{"compound": "LiRhS2", "space_group": "P-3m1, No. 164", "method": "PBEsol", "remark": "without LO-TO splitting", "ω_max(Γ) [cm-1]": 337}
{"compound": "ClO2Rb", "space_group": "Cmcm, No. 63", "system": "+0.5% biaxial strain in the (001) plane", "method": "N12-SX", "calculated bandgap [eV]": 4.40}
{"compound": "MgPd6Ta", "space_group": "P4/mmm, No. 123", "method": "optB86b-vdW", "heat of formation [eV atom⁻¹]": -0.56}
{"compound": "Li2O (dilithium oxide)", "space_group": "Pnma, No. 62", "system": "-1% uniaxial strain along [010]", "method": "HSE06+BSE", "binding energy of the lowest zero-momentum exciton [eV]": 0.965, "lowest dipole-allowed exciton energy [eV]": 6.647, "real part of the complex refractive index at 589 nm with excitonic effects": 1.807, "measured": "unstrained Li2O (Fm-3m): refractive index 1.644 (at 589 nm, handbook value)"}